Calculated properties

- trigonal Rb₃Sb₂Br₉ (space group #164): r²SCAN0 average volume per atom 37.0 Å³ per atom [expt.: volume = 37.89 Å³/atom (diffraction)]
- BaGa4Se7 (space group Pc): BEEF-vdW average volume per atom 28.4 Å³ per atom [expt.: volume = 26.01 Å³/atom (93 K, diffraction)]
- monoclinic WCl₄ (space group #12): LAK average volume per atom 24.0 Å³ per atom
- TlGaTe2 (space group I4/mcm): PBE+D3 average volume per atom 30.0 Å³ per atom [expt.: volume = 30.48 Å³/atom (diffraction)]
- chalcopyrite ZnSnAs₂: AM05 average volume per atom 25.2 Å³ per atom [expt.: volume = 25.04 Å³/atom (diffraction)]
- Bi2O2Se (space group I4/mmm): MS2 average volume per atom 18.3 Å³ per atom [expt.: volume = 18.49 Å³/atom (diffraction)]
- pyrochlore La₂Hf₂O₇: vdW-DF-cx average volume per atom 14.0 Å³ per atom
- monoclinic CsBa₂SnS₄Cl (space group #14): r2SCAN average volume per atom 31.5 Å³ per atom [expt.: volume = 30.44 Å³/atom (153 K, diffraction)]
- orthorhombic NdGaO₃ (space group #62): vdW-DF-cx average volume per atom 11.6 Å³ per atom [expt.: volume = 11.44 Å³/atom (diffraction)]
- inverse perovskite LiBaF₃: PBE average volume per atom 13.1 Å³ per atom
- LiSrAlF6 (space group P-31c): BEEF-vdW average volume per atom 13.5 Å³ per atom
- zinc-blende AlP (space group #216), r²SCAN-relaxed geometry: AFQMC (remark: in a supercell of 8 atoms, carried to the infinite crystal by the RPA) average volume per atom 20.5 Å³ per atom
- monoclinic Eu₂W₃O₁₂ (space group #15): PBE+U average volume per atom 14.7 Å³ per atom [expt.: volume = 13.89 Å³/atom (diffraction)]
- CsVO3 (space group Pbcm): MS2 average volume per atom 19.6 Å³ per atom [expt.: volume = 19.11 Å³/atom (diffraction)]
- orthorhombic Sb2Se3 (space group Pnma): BLYP (remark: it relaxed far from the starting structure) average volume per atom 47.2 Å³ per atom [expt.: volume = 26.92 Å³/atom (diffraction)]
- tetragonal Hf₂Au (space group #139): HSE06 average volume per atom 20.3 Å³ per atom [expt.: volume = 20.19 Å³/atom (diffraction)]
- trigonal CaMg₂Bi₂ (space group #164): r²SCAN+rVV10 average volume per atom 29.7 Å³ per atom [expt.: volume = 29.57 Å³/atom (173 K, diffraction)]
- monoclinic KSb (space group #14): HSE06+D3 average volume per atom 35.0 Å³ per atom [expt.: volume = 37.95 Å³/atom (diffraction)]
- ferberite (FeWO4) (space group P2/c): PBEsol average volume per atom 10.7 Å³ per atom [expt.: volume = 11.31 Å³/atom (diffraction)]
- triclinic FeGe(OH)₆ (space group #1): revPBE average volume per atom 8.1 Å³ per atom
- Fe2P-type Ni₂P: rev-vdW-DF2 average volume per atom 11.1 Å³ per atom [expt.: volume = 11.17 Å³/atom (diffraction)]
- orthorhombic Ag₈SnSe₆ (space group #31): rVV10 average volume per atom 24.1 Å³ per atom [expt.: volume = 22.80 Å³/atom (diffraction)]
- skutterudite IrAs₃: vdW-DF3-opt2 average volume per atom 19.5 Å³ per atom [expt.: volume = 18.97 Å³/atom (diffraction)]
- M'-YTaO4 (space group P2/c): HSE06 average volume per atom 12.3 Å³ per atom [expt.: volume = 12.22 Å³/atom (diffraction)]
- tetragonal Na₅Al₃F₁₄ (space group #128): PET-MAD (a learned potential that was trained on r²SCAN), at its own relaxed structure and not DFT's average volume per atom 11.4 Å³ per atom [expt.: volume = 11.63 Å³/atom (diffraction)]
- bixbyite-type Tl₂O₃: B3LYP average volume per atom 15.2 Å³ per atom [expt.: volume = 14.61 Å³/atom (diffraction)]
- half-Heusler HfCoSb: BEEF-vdW average volume per atom 18.8 Å³ per atom
- triclinic Tl₄Nb₂S₁₁ (space group #2): HSEsol average volume per atom 25.6 Å³ per atom [expt.: volume = 25.44 Å³/atom (diffraction)]
- YAG (Y₃Al₅O₁₂) (space group #230): revPBE average volume per atom 11.3 Å³ per atom [expt.: volume = 10.77 Å³/atom (293 K, diffraction)]
- monoclinic FeTe₂O₅Br (space group #14): PBE average volume per atom 17.8 Å³ per atom [expt.: volume = 16.67 Å³/atom (291 K, diffraction)]
- BaHgSe2 (space group Pmc21): B3LYP average volume per atom 33.9 Å³ per atom [expt.: volume = 30.76 Å³/atom (153 K, diffraction)]
- NaLiHSiB3O8 (space group P21/c): revPBE average volume per atom 10.7 Å³ per atom [expt.: volume = 9.90 Å³/atom (298 K, diffraction)]